Simulation summary

| Crystal | Symmetry | Case | Method | Remark | Result | measured |
|---|---|---|---|---|---|---|
| fcc palladium | - | - | DFT-PBE | - | N(E) within ~0.2 eV of EF 2.228 states/eV per atom; Fermi-surface average of vF 2.755 10⁵ m/s; shear modulus (VRH average) 45.98 GPa; isotropic Young's modulus in the Voigt–Reuss–Hill (VRH) scheme 126.4 GPa; elastic constant C11 200.6 GPa; elastic constant C12 150.8 GPa | shear modulus 48 GPa (fcc, 293 K), Young's modulus 117 GPa (cold worked), C11 227.1 GPa (single crystal, 300 K), C12 173 GPa (fcc) |
| lanthanum scandium ruthenium oxide LaScRu2O6 | R3 | - | DFT-PBE | - | N(E) within ~0.2 eV of EF 0.477 states/eV per atom; spin polarization near the Fermi level -80.60 %; largest atomic spin magnetic moment 0.792 Bohr magnetons | - |
| vanadium silicide VSi | Cmmm | same cell size and shape as TiSi | rSCAN | - | N(E) within ~0.2 eV of EF 0.875 states/eV per atom | - |
| L10 NiFe | P4/mmm | under uniaxial strain of +3% in the [001] direction | DFT-PBEsol | - | N(E) within ~0.2 eV of EF 0.642 states/eV per atom; Fermi-surface average of vF 4.473 10⁵ m/s; spin polarization near the Fermi level -30.50 %; largest atomic spin magnetic moment 2.527 Bohr magnetons; E_strained − E_unstrained 6.241 meV atom⁻¹; uniaxial tensile stress (negative in compression) 6.203 GPa | unstrained NiFe (alloy, Fm-3m): ordered moment 2.6 μB (for Fe, neutron diffuse scattering) |
| Ru-Rh compound RuRh | C2/m | - | SCAN | - | N(E) within ~0.2 eV of EF 1.074 states/eV per atom; Fermi-surface average of vF 5.354 10⁵ m/s | - |
| titanium molybdenum aluminum carbide TiMoAlC | P-3m1 | pressurized to 6 GPa | revPBE | - | N(E) within ~0.2 eV of EF 0.315 states/eV per atom | - |
| ZrSi2CGe2 | Imm2 | - | vdW-DF-cx | doubtful | N(E) within ~0.2 eV of EF 0.321 states/eV per atom | - |
| Sc2GaBi3 | P-6m2 | - | DFT-r2SCAN | - | N(E) within ~0.2 eV of EF 0.618 states/eV per atom | - |
| calcium cadmium zinc antimonide CaCdZnSb2 | P3m1 | +1% biaxial strain parallel to (0001) | DFT-PBE | - | N(E) within ~0.2 eV of EF 0.047 states/eV per atom; E_strained − E_unstrained 1.286 meV atom⁻¹; mean biaxial stress (tension positive) 0.776 GPa | - |
| hafnium titanium molybdenum nitride Hf2TiMoN4 | P4mm | - | DFT-PBEsol | - | N(E) within ~0.2 eV of EF 0.488 states/eV per atom | - |
| TiSi | Cmmm | -1% uniaxial strain along [010] | WC | - | N(E) within ~0.2 eV of EF 0.580 states/eV per atom | - |
| gold indium tin antimonide AuIn2Sn2Sb | R3m | +1.2% biaxial strain parallel to (0001) | DFT-r2SCAN | - | N(E) within ~0.2 eV of EF 0.405 states/eV per atom; mean biaxial stress (tension positive) 0.763 GPa | - |
| hexagonal tungsten mononitride | P-6m2 | - | PBE+SOC | - | N(E) within ~0.2 eV of EF 0.541 states/eV per atom; Fermi-surface average of vF 6.479 10⁵ m/s | - |
| CuGaO2 | I4mm | - | DFT (LDA) | - | N(E) within ~0.2 eV of EF 0.473 states/eV per atom; Fermi-surface average of vF 3.615 10⁵ m/s | - |
| Ni-Cu-Al compound NiCu3Al4 | Pmmm | +3.6% [100] uniaxial strain, lateral dimensions fixed | DFT-PBE | doubtful: the k-mesh, or the interpolation on it, may be too coarse | N(E) within ~0.2 eV of EF 0.219 states/eV per atom | - |
| gold indium antimonide AuIn2Sb2 | P-1 | +0.75% biaxial strain parallel to (001) | WC | - | N(E) within ~0.2 eV of EF 0.387 states/eV per atom | - |
| vanadium | Im-3m | pressurized to 5 GPa | DFT-PBEsol | - | N(E) within ~0.2 eV of EF 1.668 states/eV per atom; Fermi-surface average of vF 4.204 10⁵ m/s; melting point 2327 K | V (Im-3m) at ambient pressure: melting point 1890 °C, or 2163 K (rounded to nearest 10 C) |
| Fe-Co-Cu compound Fe2Co3Cu3 | P4mm | +2.4% biaxial strain parallel to (001) | DFT-PBE | - | N(E) within ~0.2 eV of EF 0.795 states/eV per atom; spin polarization near the Fermi level -59.98 %; largest atomic spin magnetic moment 2.736 Bohr magnetons; E_strained − E_unstrained 4.578 meV atom⁻¹; mean biaxial stress (tension positive) 2.577 GPa | - |
| NiFeSeTe | Pmm2 | - | r²SCAN+rVV10 | - | N(E) within ~0.2 eV of EF 0.961 states/eV per atom; Fermi-surface average of vF 2.486 10⁵ m/s; spin polarization near the Fermi level -23.58 %; largest atomic spin magnetic moment 2.905 Bohr magnetons | - |
| Pd4GeSi3 | Pm | - | DFT-PBE | - | N(E) within ~0.2 eV of EF 0.297 states/eV per atom | - |
| gallium nitride | Fm-3m | same cell size and shape as ScN | DFT (LDA) | doubtful | N(E) within ~0.2 eV of EF 0.097 states/eV per atom | - |
| Eu-Pd-Cd-In compound EuPdCdIn | F-43m | - | DFT-PBEsol | - | N(E) within ~0.2 eV of EF 1.471 states/eV per atom; Fermi-surface average of vF 2.416 10⁵ m/s; spin polarization near the Fermi level 59.14 %; largest atomic spin magnetic moment 6.482 Bohr magnetons | - |
| infinite-layer CaCuO2 | - | +3.6% biaxial strain parallel to (001) | DFT-PBEsol | - | N(E) within ~0.2 eV of EF 0.200 states/eV per atom; Fermi-surface average of vF 6.047 10⁵ m/s | - |
| MnP-type tungsten phosphide | Pnma | +1% [100] uniaxial strain, lateral dimensions fixed | DFT-r2SCAN | - | N(E) within ~0.2 eV of EF 0.386 states/eV per atom | - |
| tungsten molybdenum nitride WMoN2 | P-3m1 | under uniaxial strain of +1% in the [0001] direction | DFT-PBEsol | - | N(E) within ~0.2 eV of EF 0.447 states/eV per atom; Fermi-surface average of vF 7.297 10⁵ m/s; E_strained − E_unstrained 2.015 meV atom⁻¹; uniaxial tensile stress (negative in compression) 6.607 GPa | - |
| copper monotelluride | P6_3/mmc | - | DFT (LDA) | - | N(E) within ~0.2 eV of EF 0.477 states/eV per atom; Fermi-surface average of vF 7.627 10⁵ m/s | - |
| indium zinc tin oxide In2ZnSnO4 | P-3m1 | - | DFT-PBE | doubtful | N(E) within ~0.2 eV of EF 0.330 states/eV per atom | - |
| epsilon-titanium hydride | - | - | DFT-PBEsol | - | N(E) within ~0.2 eV of EF 0.381 states/eV per atom | - |
| antiperovskite La3AlC | - | -3% biaxial strain parallel to (001) | PBEsol+SOC | doubtful: the k-mesh, or the interpolation on it, may be too coarse | N(E) within ~0.2 eV of EF 0.741 states/eV per atom | - |
| Ir-Co-Al compound IrCoAl2 | Fm-3m | under uniaxial strain of +2% in the [111] direction | DFT-PBEsol | - | N(E) within ~0.2 eV of EF 0.393 states/eV per atom; Fermi-surface average of vF 3.572 10⁵ m/s; E_strained − E_unstrained 4.910 meV atom⁻¹; uniaxial tensile stress (negative in compression) 6.175 GPa | - |
| GeZnTe2 | I4/mcm | on the lattice of SnZnTe2 | DFT-PBE | - | N(E) within ~0.2 eV of EF 0.494 states/eV per atom | - |
| tantalum palladium germanide TaPdGe | P4/nmm | - | r²SCAN+rVV10 | - | N(E) within ~0.2 eV of EF 0.639 states/eV per atom | - |